| Compound | Symmetry | Case | Method | Remark | Result | expt. |
|---|---|---|---|---|---|---|
| C14 Laves phase NbFe2 | P63/mmc | -1% biaxial strain in the (0001) plane | RPBE | - | net magnetization 0.8 μB/atom | - |
| ordered Ge0.5Si0.5O2 | P321 | at 6 GPa | vdW-DF-cx | - | hole conductivity effective mass (directional harmonic mean) 1.944 mₑ | - |
| AgLiTaNbO6 | R3 | -2% uniaxial strain along [0001] | PBE | - | strain energy per atom 2.596 meV/atom; applied uniaxial stress (σ > 0 for tension) -3.247 GPa | - |
| ordered Ga1.5Al0.5NAs | Cmm2 | - | MACE-MPA-0 (machine-learned potential) | doubtful: it relaxed to a cell whose proportions differ from the given one's by over 8% | volume per atom 17 Å3/atom | - |
| YInH6O6 | P-6 | - | LAK | - | electron effective mass 0.40 mₑ | - |
| ordered CdS0.5Te0.5 | P-4m2 | +1.5% biaxial strain in the (110) plane | PET-OMat-S (machine-learned potential) | - | strain energy per atom 1.721 meV/atom; mean biaxial stress (tension positive) 0.595 GPa | - |
| NbTe2 | P63/mmc | - | PBE+D3(BJ) | - | volume per atom 26 Å3/atom | NbTe2 (C2/m): volume 26.20 Å³/atom (diffraction) |
| ordered ZnSn0.5Ge0.5N2 | Pc | - | LDA | - | computed minimum direct energy gap 1.038 eV | - |
| InGaNAs | P3m1 | - | PBE | - | lattice parameter a 3.712 angstrom; unit-cell edge length c 6.619 angstrom; ρ_calc 5.749 g/cm³; average nearest-neighbor distance ⟨dNN⟩ 2.278 angstrom | - |
| inverse Heusler Mn2CoAl | F-43m | +1.6% biaxial strain in the (001) plane | PBEsol | doubtful | volume per atom 11 Å3/atom | - |
| PdTaNbSe6 | Cm | -1.5% biaxial strain in the (001) plane | r2SCAN+rVV10 | - | volume per atom 22 Å3/atom | - |
| Al4ZrC4 | P-3m1 | -1% uniaxial strain along [1-100] | PBE | - | volume per atom 12 Å3/atom | - |
| ZrGeSiO6 | P2 | - | PBE | - | volume per atom 19 Å3/atom | - |
| ilmenite-type ZnSiO3 | - | - | PBEsol | doubtful: it includes the strain energy of another functional's geometry | relative energy E_rel (reference: C2/m structure) -82.61 meV/atom | - |
| RuCu3Al8 | C222 | +2% biaxial strain in the (010) plane | PET-MAD-S 1.6 (machine-learned potential) | - | strain energy per atom 5.952 meV/atom; mean biaxial stress (tension positive) 3.180 GPa | - |
| LiHg3 | P63/mmc | +1.2% biaxial strain in the (0001) plane | r2SCAN | - | electronic DOS in a window of about ±0.2 eV centered on the Fermi energy 0.290 states/eV per atom | - |